DFT results

| compound | symmetry | system | method | remark | result | measured |
|---|---|---|---|---|---|---|
| Tl₃VS₄ | I4̄3m, #217 | nitrogen incorporated on the sulfur sublattice, 1 out of 16 | PBEsol | - | substitution energy E_sub 2.60 eV | - |
| β-GaSe | P6₃/mmc, #194 | nanosheet, 4-layer | PBE+D3(BJ) | - | energy of cleavage 0.30 J m⁻² | - |
| TiVMn₂B₂ | Fmm2, #42 | - | PBEsol | - | density 6.571 g cm⁻³; avg. NN distance r_NN 2.191 angstrom; mean V–neighbor distance (15 nearest neighbors) 2.556 angstrom; mean Ti–neighbor distance (15 nearest neighbors) 2.560 angstrom | - |
| orthorhombic PdS2 | Pbca | sheet, 2 layers | rVV10 | - | electron affinity χ 4.57 eV | - |
| D022-TiGa₃ | - | - | PBE | - | unit-cell parameter a 3.808 angstrom; c 8.829 angstrom; density 6.669 g cm⁻³; avg. NN distance r_NN 2.692 angstrom; shortest nearest-neighbor distance 2.692 angstrom | a = 3.789, c = 8.734 Å (D022) |
| InAu₃O₂(0001) slab | R3̄m, #166 | 6.8 Å thick film | SevenNet-l3i5 (machine-learned potential) | - | surface formation energy 0.11 J m⁻² | - |
| MnCoSn₂ | Fm3̄m, #225 | - | MACE-MPA-0 (machine-learned potential) | not the ground state | wavenumber of the lowest-lying optical phonon at the Brillouin zone centre (negative if imaginary) -57.98 cm^-1 | - |
| TaTiS₂Se₂ | C2/m, #12 | - | PBE+D3(BJ) | - | unit-cell parameter a 13.10 angstrom; cell parameter along the b axis 3.401 angstrom; c 5.898 angstrom; density 6.346 g cm⁻³; avg. NN distance r_NN 2.477 angstrom; β angle of the conventional unit cell 116.1 degrees | - |
| SrSi₂ | P4₃32, #212 | - | BLYP+D3(BJ) | doubtful: it includes the strain energy of another functional's geometry | ΔH_f -0.50 eV atom⁻¹ | SrSi2 (I41/amd): formation enthalpy -120.9 kJ/mol (298 K, Knudsen effusion mass spectrometry and weight loss) |
| α-Li₂O(111) slab | - | 21.4 Å thick film | PBEsol | doubtful: it includes the strain energy of another functional's geometry | surface formation energy 0.63 J m⁻² | - |
| Ni₃Fe(100) slab | Pmmn, #59 | 4.1 Å thick film | PBE | - | magnetic moment 1.26 μ_B/atom | - |
| CoCl2 | P-3m1 | sheet, 2 layers | TPSS | - | E_vac − E_VBM 6.58 eV | - |
| NiSi | Pmmn | (110) surface, 11.0 Å film | PBE | doubtful: it includes the strain energy of another functional's geometry | surface formation energy 0.82 J m⁻² | - |
| Al2InGa9N12 | P31m | - | GFN1-xTB (tight binding) | - | longitudinal wave speed c_L in a polycrystal 5.531 km s⁻¹; v_t (polycrystal) 3.064 km s⁻¹; Debye characteristic temperature from elastic data 430.8 K | - |
| CoNiSi₂ | - | slab cut parallel to the (110) plane, ~9 Å thick ({110} of the parent tetragonal lattice), outermost Co replaced by Cu | r2SCAN | - | electronic density of states near the Fermi level (within about 0.2 eV) 0.281 states/eV per atom | - |
| PbCl2-type SrF₂(001) slab | - | 7.4 Å thick film | PBE0@PBE | - | computed E_gap 9.04 eV | - |
| Cr₃Te₄(110) slab | C2/m, #12 | 11.2 Å thick film | PBE | doubtful: it includes the strain energy of another functional's geometry | surface formation energy 0.44 J m⁻² | - |
| CdSiP2 | R3m | (11-20) surface, 7.8 Å film | PBE+D3(BJ) | - | computed lowest direct bandgap 0.724 eV | bulk CdSiP2 (chalcopyrite, I-42d): smallest direct gap 2.75 eV (300 K, A, B, C transitions unresolved, electroreflectance) |
| Li₃Cl₂I(100) slab | I4/mmm, #139 | 9.7 Å thick film | LDA | doubtful: the cell's symmetry or starting geometry may have kept it from a lower structure | surface formation energy 0.28 J m⁻² | - |
| Cd4Te3Se | P-43m | - | PET-MAD-S 1.6+D3(BJ) (machine-learned potential) | - | average volume per atom 33.0 Å³ per atom | - |
| ZrCuSiP(100) slab | P4/nmm, #129 | 5.3 Å thick film | PBEsol | - | avg. NN distance r_NN 2.433 angstrom; film thickness t from the outermost nuclear positions 3.607 angstrom; shortest nearest-neighbor distance 2.282 angstrom | - |
| PdSeO₄ | C2/c, #15 | silver incorporated on the palladium sublattice, 16.7% Ag substitution | HSE06@PBE | - | computed largest eigenvalue gap in the neighborhood of the Fermi level 1.696 eV; computed occupied-unoccupied gap 1.415 eV; net spin magnetization integrated over the cell 1 μ_B; largest local spin magnetic moment μ_spin 0.398 μ_B | - |
| InGaAs2 | P3m1 | (11-20) surface, 4.2 Å film | r2SCAN+D4 | - | electron affinity χ 3.64 eV | - |
| SnSi4Ge5 | Cm | neutral Li interstitial, 30-atom cell | PBE | - | maximum host-atom displacement Δr_max 0.096 angstrom | - |